Simulation summary

monoclinic MoO4Zn, Sn atom occupying a Zn lattice site (SnZn), 1 of 4 replaced; TPSSh; calculated widest gap near the Fermi level 2.644 eV [experiment: undoped MoO4Zn (wolframite, P2/c): band gap = 3.22 eV]
NiAu4Cu5 [P4/mmm], (110) surface, 8.2 Å film; r²SCAN+rVV10 (remark: doubtful); density of states within about 0.2 eV of the Fermi level 0.387 states/eV per atom
HoAu2 [I4/mmm]; PBEsol+SOC; largest spin moment on one atom 3.488 μB; largest orbital moment on one atom, in size 3.593 μB [experiment: ordered moment = 6.4 μB (for Ho, neutron powder diffraction)]
Al2BP3 [Imm2, no. 44], (100) surface plane, film thickness 9.0 Å; HSE06; electron affinity 4.48 eV
Ir2Nb [I4_1/amd, no. 141], (001) surface plane, film thickness 12.0 Å; PBEsol; work function 4.97 eV
Co [Fm-3m, no. 225]; r2SCAN; net magnetic moment 1.81 μB per atom [experiment: saturation moment per atom = 1.7 μB (fcc, approximate value)]
Al4Li3Mg [P-4m2, no. 115], neutral Mg antisite on the Al site (MgAl) (next to 4 Al and 8 Li), 32-atom supercell; PBEsol (remark: doubtful: it relaxed to a cell whose proportions differ from the given one's by over 8%); density of states within about 0.4 eV of the Fermi level 0.353 states/eV per atom
Ir3Mg2Zn6 [C2/m, no. 12]; r2SCAN; density of states within about 0.4 eV of the Fermi level 0.365 states/eV per atom
HfGa3 [Fmmm]; HSE06; density of states within about 0.4 eV of the Fermi level 0.213 states/eV per atom
ZrGe2O6 [P-31m], (10-10) surface, 12.7 Å film; HSE06; mean distance to the nearest neighbour 1.856 Å; distance between the film's outermost nuclei 11.57 Å; shortest distance between two atoms 1.753 Å
CdSe3Zn2 [I-4m2, no. 119], neutral native Zn interstitial (Zn(i)), 30-atom supercell; r2SCAN; largest shift of a host atom 0.202 Å
AsS2 [P21], Al substituting for S (site 4 of 8), 1 in 16; optB88-vdW; calculated widest gap near the Fermi level 0.448 eV; calculated gap between filled and empty levels 0.000 eV
ordered Ga0.5Al0.5Cl2 [P2_1/c, no. 14], O atom occupying a Cl lattice site (OCl) (site 2 of 4), 1 of 16 replaced; r²SCAN+rVV10; calculated widest gap near the Fermi level 2.433 eV; calculated gap between filled and empty levels 1.294 eV
CuSe2 [P6_3/mmc, no. 194], (10-10) surface plane, film thickness 9.8 Å; r2SCAN; mean distance to the nearest neighbour 2.401 Å; distance between the film's outermost nuclei 8.758 Å; shortest distance between two atoms 2.348 Å
SnMoS2Se2 [P1], Sb substituting for S (site 1 of 4), 1 in 12; LDA (remark: doubtful: it includes the strain energy of another functional's geometry); substitution energy 0.21 eV
MnCr2Se4 [Fd-3m], neutral O interstitial, 28-atom cell, from the pure elements; SCAN (remark: doubtful: it includes the strain energy of another functional's geometry); formation energy -0.60 eV